{"formula": "SnTiC2", "sg": "No. 166", "case": "-3.6% (0001) biaxial strain", "xc": "PET-OMat-S (machine-learned potential)", "volume [Å³ per atom]": 11.4}
{"formula": "HfSe2", "sg": "P63/mmc", "xc": "rev-vdW-DF2", "volume [Å³ per atom]": 24.8}
{"formula": "HfZrSi2O8", "sg": "I-4m2", "case": "-1.6% uniaxial strain along [100]", "xc": "DFT (PBEsol)", "volume [Å³ per atom]": 10.7}
{"formula": "CoAg3Cu2", "sg": "No. 99", "case": "P = 1.5 GPa", "xc": "PET-OMat-S (machine-learned potential)", "volume [Å³ per atom]": 14.5}
{"formula": "In2GaP2As", "sg": "No. 119", "xc": "GFN1-xTB (tight binding)", "volume [Å³ per atom]": 25.2}
{"formula": "KBiO2", "sg": "No. 99", "xc": "PBE+D3(BJ)", "volume [Å³ per atom]": 17.6, "observed": "KBiO2 (C2/c): volume 18.92 Å³/atom (diffraction)"}
{"formula": "Ge2SSe", "sg": "R-3m", "case": "at 0.5 GPa", "xc": "SevenNet-l3i5 (machine-learned potential)", "volume [Å³ per atom]": 21.4}
{"formula": "Nb6CoCu", "sg": "No. 200", "xc": "r2SCAN meta-GGA", "volume [Å³ per atom]": 16.3}
{"formula": "SiBr3", "sg": "C2/m", "xc": "CHGNet 0.3.0+D3(BJ) (machine-learned potential)", "volume [Å³ per atom]": 31.4, "observed": "volume 33.76 Å³/atom (173 K, diffraction)"}
{"formula": "SiO2", "sg": "P6422", "case": "+1% uniaxial strain along [11-20]", "xc": "PET-OMAD-S (machine-learned potential)", "volume [Å³ per atom]": 13.9, "observed": "unstrained SiO2 (P6222): volume 13.23 Å³/atom (diffraction)"}
{"formula": "Y4Sb2Te3", "sg": "P-43m", "xc": "DFT (PBE)", "volume [Å³ per atom]": 41.1}
{"formula": "Cu2GeTe3", "sg": "No. 44", "case": "-1% (100) biaxial strain", "xc": "DFT (PBEsol)", "volume [Å³ per atom]": 26.0}
{"formula": "CsLuF4", "sg": "R-3m", "xc": "DFT (PBE)", "volume [Å³ per atom]": 18.5}
{"formula": "tetragonal PbTiO3", "xc": "DFT (PBE)", "remark": "doubtful: it relaxed to a cell whose proportions differ from the given one's by over 8%", "volume [Å³ per atom]": 14.1, "observed": "volume 12.67 Å³/atom (158 K, diffraction)"}
{"formula": "GaBP2", "sg": "R3m", "case": "+0.5% uniaxial strain along [0001]", "xc": "rSCAN", "volume [Å³ per atom]": 16.1}
{"formula": "ZrMoIr2Si2", "sg": "Pmc21", "case": "at 8 GPa", "xc": "revTPSS", "volume [Å³ per atom]": 14.4}
{"formula": "InGa2ScN4", "sg": "No. 111", "case": "uniaxial [100] strain of +2%", "xc": "DFT (PBEsol)", "volume [Å³ per atom]": 13.1}
{"formula": "MnSe", "sg": "No. 225", "xc": "DFT (PBEsol)", "remark": "not the ground state", "volume [Å³ per atom]": 17.9, "observed": "volume 20.66 Å³/atom (diffraction)"}
{"formula": "antifluorite Li2Se", "case": "+1.5% (110) biaxial strain", "xc": "r2SCAN meta-GGA", "volume [Å³ per atom]": 18.5, "observed": "unstrained Li2Se (Fm-3m): volume 18.05 Å³/atom (diffraction)"}
{"formula": "monoclinic LiBO2", "case": "uniaxial [001] strain of -0.75%", "xc": "DFT (PBEsol)", "volume [Å³ per atom]": 9.2, "observed": "unstrained LiBO2 (P21/c): volume 9.26 Å³/atom (diffraction)"}
{"formula": "Pd3Ni3GeSi2", "sg": "No. 174", "case": "+1.5% (0001) biaxial strain", "xc": "SevenNet-l3i5 (machine-learned potential)", "volume [Å³ per atom]": 13.2}
{"formula": "TaSbS5", "sg": "No. 107", "xc": "DFT (PBE)", "volume [Å³ per atom]": 34.6}
{"formula": "BaSr2Ru3O9", "sg": "No. 123", "case": "uniaxial [100] strain of -1%", "xc": "DFT (PBE)", "volume [Å³ per atom]": 12.7}
{"formula": "Sr2AlNbO6", "sg": "P4/mmm", "xc": "MACE-MPA-0 (machine-learned potential)", "volume [Å³ per atom]": 12.5}